Simulation summary

Calculations on Cs2K2OIBr (space group I4mm) with r²SCAN+D3(BJ)-ATM yield a lowest zone-center optical phonon frequency (negative if imaginary) of 32.14 cm^-1, an orientationally averaged electronic relative permittivity ε_r,∞ of 2.820 and a directionally averaged long-wavelength refractive index of 1.679.
With DFT (LDA), we obtain for NiAgIn4 intermetallic (space group No. 123) (remark: without LO-TO splitting) a top zone-centre optical mode of 200 cm^-1.
Calculations on TiTaCoAl5 (space group P4/mmm) with PET-OMat-S (machine-learned potential) (remark: not the ground state) yield a bulk modulus K of 115 GPa.
With evGW0@r²SCAN, we obtain for Al7N3Sb4 (space group R3) a calculated lowest direct bandgap of 1.558 eV.
Calculations on PtCu3 intermetallic (space group No. 65) with r²SCAN+D3(BJ)-ATM+SOC yield a N(E) within ~0.2 eV of E_F of 0.339 states/eV per atom and an average v_F of 6.562 10⁵ m/s.
Calculations on Ta2Ti3Ni intermetallic (space group No. 166) with MACE-MPA-0 (machine-learned potential) yield a G_Hill of 54.22 GPa, a Hill-averaged Young's modulus of 143.5 GPa, an elastic modulus C11 of 193.9 GPa, an elastic modulus C12 of 75.60 GPa, an elastic modulus C13 of 116.5 GPa and an elastic modulus C33 of 243.1 GPa.
With SevenNet-l3i5 (machine-learned potential), we obtain for VCr2 (space group Fd-3m) a lowest zone-center optical phonon frequency (negative if imaginary) of 167.6 cm^-1.
With DFT (LDA), we obtain for ScCu4Cd intermetallic (space group No. 216) (-2.4% (110) biaxial strain) a volume of 13.0 Å³ per atom.
With DFT (r2SCAN), we obtain for Sr2IrNi2 intermetallic (space group No. 71) a heat of formation of -0.13 eV per atom.
Calculations on Hg3NBr3 (space group Pm) (on the lattice of Hg3NI3) with HISS+SOC yield a calculated lowest direct bandgap of 1.844 eV.
With PET-OMat-S (machine-learned potential), we obtain for AlB2P2Sb (space group No. 156) (lattice fixed to that of GaB2P2Sb) (remark: without LO-TO splitting) a top zone-centre optical mode of 706 cm^-1.
With DFT (r2SCAN), we obtain for LiLuOS (space group No. 129) (lattice fixed to that of LiLaOS) a calculated lowest direct bandgap of 3.158 eV.
Calculations on NaTlS (sodium thallium sulfide) (space group No. 129) with hybrid DFT (HSE06) yield an electron effective mass m* of 0.27 m_e.
Calculations on SrMg5Te6 (space group C2/m) with B1WC yield a calculated lowest direct bandgap of 2.231 eV.
Calculations on Ca2Zn2S3Se (space group No. 6) with AM05 yield an electron effective mass m* of 0.38 m_e.
Calculations on BaAlF6 (space group Fm-3m) with DFT (r2SCAN) yield a N(E) within ~0.2 eV of E_F of 1.860 states/eV per atom.
Calculations on YCO3F (space group No. 189) with r²SCAN+D3(BJ)-ATM yield an electron effective mass m* of 1.70 m_e.
Calculations on TaCoRh2 (space group P4/mmm) with PBEsol+SOC yield a calculated VBM–CBM gap of 0.00 eV.
Calculations on BaSi2 (space group P6/mmm) with DFT (PBEsol) yield a volume of 24.2 Å³ per atom. In the lab, BaSi2 (P6/mmm) shows a volume of 26.87 Å³/atom (diffraction).
With PET-OMat-S (machine-learned potential), we obtain for CuAgCdSnS2Te2 (space group No. 5) a G_Hill of 15.50 GPa, a Hill-averaged Young's modulus of 41.74 GPa, a polycrystalline Poisson's ratio ν (Hill average) of 0.347, a polycrystalline longitudinal sound velocity of 3.504 km/s, a shear sound speed (polycrystalline) of 1.697 km/s and a Debye temperature from elastic constants of 187.3 K.
With hybrid DFT (HSE06), we obtain for Ba2Ag2Cd2S5 (space group C2/m) a volume of 25.2 Å³ per atom.
With DFT (PBEsol), we obtain for SrCu4In intermetallic (space group No. 216) (remark: without LO-TO splitting) a top zone-centre optical mode of 222 cm^-1.
Calculations on In3GaPSb3 (space group No. 6) (+3% [001]/[010] shear strain) with DFT (r2SCAN) yield a mean distance to the closest neighbouring atom of 2.630 Å, a minimum first-shell distance around P of 2.451 Å and a maximum distance from P to its first-shell neighbors of 2.679 Å.
With SCAN+rVV10, we obtain for ilmenite NiTiO3 (-0.5% [0001] uniaxial strain) (remark: not the ground state) a maximum site-projected spin moment of 1.664 μB. In experiments on unstrained NiTiO3 (ilmenite, R-3), the ordered moment is 2.25 μB (for Ni).
Calculations on CdSiN2 (space group No. 122) (-2.25% (001) biaxial strain) with WC yield a calculated lowest direct bandgap of 2.331 eV.
With r²SCAN+rVV10+SOC, we obtain for SrPb5Te6 (strontium lead telluride) (space group No. 12) a heat of formation of -0.66 eV per atom.
With mBEEF, we obtain for NbMo2 (space group Fd-3m) a N(E) within ~0.2 eV of E_F of 1.185 states/eV per atom.
With DFT (r2SCAN), we obtain for Na2ScBiS4 (sodium scandium bismuth sulfide) (space group No. 10) a heat of formation of -1.45 eV per atom.
With DFT (r2SCAN), we obtain for SrIrRhO6 (space group P312) an elastic modulus C44 of 38.07 GPa and a maximum site-projected spin moment of 0.843 μB.
Calculations on Hf2Ti2AsSb (space group No. 107) with hybrid DFT (HSE06) yield a N(E) within ~0.4 eV of E_F of 0.435 states/eV per atom.
With hybrid DFT (HSE06), we obtain for Sc4Se3STe2 (space group No. 5) (lattice fixed to that of Y4Se3STe2) a calculated VBM–CBM gap of 2.16 eV.
Calculations on SrSbPO6 (space group P312) with hybrid DFT (HSE06) yield a calculated lowest direct bandgap of 5.546 eV.